Calculated properties

Within DFT-r2SCAN, InAgSeS (I212121) is found to have a hole effective mass (harmonic mean over directions) of 0.267 m0.

Within PBE+U, Na2Fe2Nb4O13 (C2/m) is found to have a cell volume per atom of 14 A^3/atom.

AlGaY6N8 (P3m1) (in the unit cell of In6GaAlN8) was studied in DFT-PBE, where its hole effective mass (harmonic mean over directions) equals 1.353 m0.

Nb2RuN3 (P-62m) was studied in optB88-vdW, where its density of states N(E) averaged over approximately EF ± 0.4 eV equals 0.775 states/eV per atom.

Ni2CoHfSi4 (Pm) was studied in PET-OMat-S (machine-learned potential), where its heat of formation equals -0.4 eV/atom.

LaBiFe2O6 (R3) (spins alternating (0001) planes) was studied in HSE03, where its calculated minimum direct band gap equals 2.915 eV and its largest atomic spin magnetic moment equals 4.111 μ_B. Experiment gives LaBiFe2O6 (orthorhombic perovskite, Pnma) a band gap of 2.17 eV (ceramic, UV-Vis-NIR diffuse reflectance).

Within DFT-PBEsol, Li3Ni3AgO8 (R-3m) is found to have a total magnetic moment per atom of 0.2 μB per atom.

Within DFT-PBEsol, BaBeSe2 (P3m1) is found to have a hole effective mass (harmonic mean over directions) of 0.707 m0.

Cs2PbO3 (Cmc21) was studied in HSE06@PBE, where its calculated bandgap equals 3.0 eV.

Within SevenNet-l3i5 (machine-learned potential), Al4NiCo2Mn (Cmmm) (Cmmm chemical order, 43% hetero-pairs) is found to have a cell volume per atom of 12 A^3/atom.

Zn4SeTe3 (Pm) was studied in DFT-r2SCAN, where its cell volume per atom equals 27 A^3/atom.

SnSi4Ge5 (R3m) was studied in PET-OMat-S (machine-learned potential), where its G_Hill equals 43.56 GPa, its E_VRH equals 106.5 GPa, its elastic stiffness c11 equals 126.4 GPa, its elastic stiffness c12 equals 33.18 GPa, its elastic stiffness c13 equals 28.88 GPa and its elastic stiffness c33 equals 141.7 GPa.

Within DFT-PBEsol, AlGaAsSb (R3m) (remark: without LO-TO splitting) is found to have a highest optical phonon frequency at Γ of 352 1/cm.

Within PET-OMAD-S (machine-learned potential), NbTa3C3Si (Immm) is found to have a B0 of 245 GPa.

A two-dimensional structure of HfNBr was studied in DFT (LDA), where its CBM depth below vacuum equals 4.4 eV.

VNb3C2N2 (Cm) was studied in DFT-PBEsol, where its calculated bandgap equals 0.0 eV.

Within r2SCAN+rVV10, MoCrS4 (P-6m2) is found to have an elastic stiffness c33 of 46.96 GPa and an elastic stiffness c44 of 15.27 GPa.

Within DFT-PBE, Pb2CoMgO4 (P4/mmm) (remark: doubtful: it includes the strain energy of another functional's geometry) is found to have a heat of formation of -1.0 eV/atom.

Within optB88-vdW, PtVTe4 (P2/m) is found to have a calculated bandgap of 0.0 eV.

Hf2SrBaO6 (Pmm2) (under uniaxial strain of +3.6% in the [001] direction, other dimensions fixed) was studied in DFT-PBE, where its average nearest-neighbor distance equals 2.225 Å, its shortest Ba nearest-neighbour distance equals 2.925 Å and its maximum first-shell Ba–neighbour separation r_max equals 3.149 Å.

Pt2Ti2SiGe (P-4m2) (biaxially strained by +0.8% in the (001) plane) was studied in DFT-PBE, where its cell volume per atom equals 18 A^3/atom.

Within MACE-MPA-0 (machine-learned potential), Pb2Rh2O5 (P4/mmm) is found to have a cell volume per atom of 14 A^3/atom.

A two-dimensional structure of AlCl3 (biaxially strained in plane by +1%) was studied in PET-MAD-S 1.6+D3(BJ) (machine-learned potential) (remark: without LO-TO splitting), where its highest optical phonon frequency at Γ equals 484 1/cm.

SeO2 (P43212) was studied in PET-OMAD-S (machine-learned potential) (remark: doubtful: the cell is unstable against strain in DFT), where its elastic stiffness c11 equals -22.13 GPa, its elastic stiffness c12 equals 71.67 GPa, its elastic stiffness c13 equals 12.49 GPa, its elastic stiffness c33 equals 54.85 GPa and its elastic stiffness c44 equals 21.92 GPa.

Within DFT-HSE06, 15R-ZnS (relaxed from R3m polymorph 2) is found to have a calculated bandgap of 3.4 eV. As measured, ZnS (β, zincblende, F-43m) has a band gap of 3.84 eV.

Si7C (P-43m) (biaxially strained by +1.6% in the (111) plane) was studied in PET-OMat-S (machine-learned potential), where its E_strain equals 6.385 meV atom⁻¹ and its mean in-plane normal stress in the tension-positive convention equals 3.579 GPa.

Within HSE06@PBE, Na4Cl3Br (Pmmm) is found to have a calculated bandgap of 4.8 eV.

Within SevenNet-0 (machine-learned potential), NbRuSr2O6 (C2/m) is found to have a minimum optical phonon frequency ω_min at the Γ point (imaginary modes negative) of 25.15 1/cm.

Within PBE+D3, Se3As2S11 (P-1) (remark: doubtful: it includes the strain energy of another functional's geometry) is found to have a heat of formation of 0.2 eV/atom.

Within PET-OMat-S (machine-learned potential), InScN2 (P3m1) is found to have a heat of formation of -0.8 eV/atom.

TaTiN2 (P-3m1) was studied in DFT-r2SCAN, where its minimum optical phonon frequency ω_min at the Γ point (imaginary modes negative) equals 192.3 1/cm.

Within DFT-PBEsol, cubic AlLaO3 (Pm-3m) (biaxially strained by +1.5% in the (110) plane) is found to have a D_calc of 6.479 g cm⁻³, an average nearest-neighbor distance of 2.047 Å, a shortest La nearest-neighbour distance of 2.646 Å, a maximum first-shell La–neighbour separation r_max of 2.707 Å and a strain perpendicular to the (110) plane of -0.781 %. When unstrained AlLaO3 (pseudocubic perovskite, R-3c) is measured, the density is 6.51 g/cm³ (single crystal, 298 K).